Q: What does SevenNet-0+D3(BJ) (machine-learned potential) give for HfGe2SiO8 (space group C2/m)?
A: The shear modulus (Hill average) is 121.6 GPa, the Young's modulus (Hill average) is 308.0 GPa, the Poisson's ratio (Hill average) is 0.266, the longitudinal speed of sound in a polycrystal is 7.505 km/s, the transverse speed of sound in a polycrystal is 4.237 km/s and the elastic Debye temperature is 655.6 K.

Q: What does DFT (PBEsol) give for ErReAu4 (space group F-43m) (constrained to the ErRePt4 lattice)?
A: The largest spin moment on one atom is 2.568 μB.

Q: What does LDA+SOC give for PbGe (space group F-43m) (constrained to the SnGe lattice)?
A: The density of states within about 0.2 eV of the Fermi level is 0.136 states/eV per atom.

Task: estimate the DFT (PBEsol) result for LaY2LuO6 (space group Pm) (+6.75% shear strain between [001] and [010]).
Answer: hole mass (harmonic mean over directions) 1.089 m_e, energy relative to the unstrained cell 10.11 meV/atom and shear stress 3.486 GPa

In experiments on unstrained Te (P3121), the volume is 33.94 Å³/atom (diffraction).
Q: What does PET-OMAD-S (machine-learned potential) give for trigonal tellurium (space group P3121) (-0.75% biaxial strain parallel to (10-10))?
A: The volume is 31.6 Å³ per atom.

Task: estimate the DFT (PBE) result for LiSbS2 (space group P4/mmm).
Answer: energy of formation -0.63 eV per atom

Q: What does PET-MAD-S 1.6 (machine-learned potential) give for HfTaCN (space group R3m)?
A: The energy of formation is -1.28 eV per atom.

Task: estimate the DFT (PBEsol) result for ZnFeGa4O8 (space group F-43m) (at a pressure of 9 GPa).
Answer: volume 10.0 Å³ per atom

Task: estimate the PET-OMat-S+D3(BJ) (machine-learned potential) result for HgMg3S3Se (space group P3m1).
Answer: elastic constant C44 14.10 GPa

Q: What does DFT (PBEsol) give for Be2NiZnAl2 (space group Pm) (at a pressure of 12 GPa)?
A: The volume is 11.7 Å³ per atom.

Task: estimate the DFT-LDA result for Cr2CN (space group R-3m) (spins ferromagnetic).
Answer: volume 8.1 Å³ per atom

Task: estimate the DFT (PBE) result for MgZn7O8 (space group R3m) (-0.5% biaxial strain parallel to (10-10)).
Answer: mean electron mass 0.16 electron masses

Task: estimate the PBE+D3(BJ) result for VBrCl (space group Cm) (uniaxial [100] strain of -1%).
Answer: volume 22.1 Å³ per atom

Q: What does SCAN give for Ta3Ti2C5 (space group C2/m)?
A: The theoretical band gap is 0.00 eV.

Q: What does PET-MAD-S 1.6 (machine-learned potential) give for HfTi3Si4 (space group Pm) (-1.5% biaxial strain parallel to (001))?
A: The energy relative to the unstrained cell is 6.213 meV/atom and the mean in-plane stress, positive in tension is -4.406 GPa.

Q: What does revTPSS give for NbW3S7Se (space group P3m1)?
A: The density of states within about 0.4 eV of the Fermi level is 0.206 states/eV per atom.

Measurements on SnSe2 (P-3m1) find a volume of 25.64 Å³/atom (diffraction).
Task: estimate the PBE+D3(BJ) result for CdI2-type tin diselenide.
Answer: volume 25.6 Å³ per atom

Task: estimate the DFT (PBEsol) result for CdZn4S3Se2 (space group R3m).
Answer: hole mass (harmonic mean over directions) 0.336 m_e, shear modulus (Hill average) 27.14 GPa, Young's modulus (Hill average) 71.92 GPa, elastic constant C11 105.8 GPa and elastic constant C12 51.78 GPa

Q: What does DFT (PBE) give for CdHgAsBr (space group R3m) (uniaxial [0001] strain of -2.4%)?
A: The volume is 32.7 Å³ per atom.

Task: estimate the DFT (PBE) result for ZrTiO4 (space group I-4m2) (+2% biaxial strain in the (001) plane, other dimensions held).
Answer: energy relative to the unstrained cell 12.46 meV/atom and mean in-plane stress, positive in tension 7.605 GPa

Task: estimate the r2SCAN meta-GGA result for TiTaVSi6 (space group P2) (-3% biaxial strain parallel to (001)).
Answer: longest distance from Ta to its first shell of neighbours 2.708 Å and strain normal to the (001) plane 1.331 %

Task: estimate the DFT-LDA result for BiSb (space group Fm-3m).
Answer: energy of formation 0.02 eV per atom

Task: estimate the DFT (PBE) result for ReFeAs (space group P-62m) (at a pressure of 7.5 GPa).
Answer: density of states within about 0.2 eV of the Fermi level 0.683 states/eV per atom, spin polarisation near the Fermi level 25.40 % and largest spin moment on one atom 0.331 μB

Task: estimate the rev-vdW-DF2 result for Ta2Si4C5 (space group R-3m).
Answer: density of states within about 0.4 eV of the Fermi level 0.182 states/eV per atom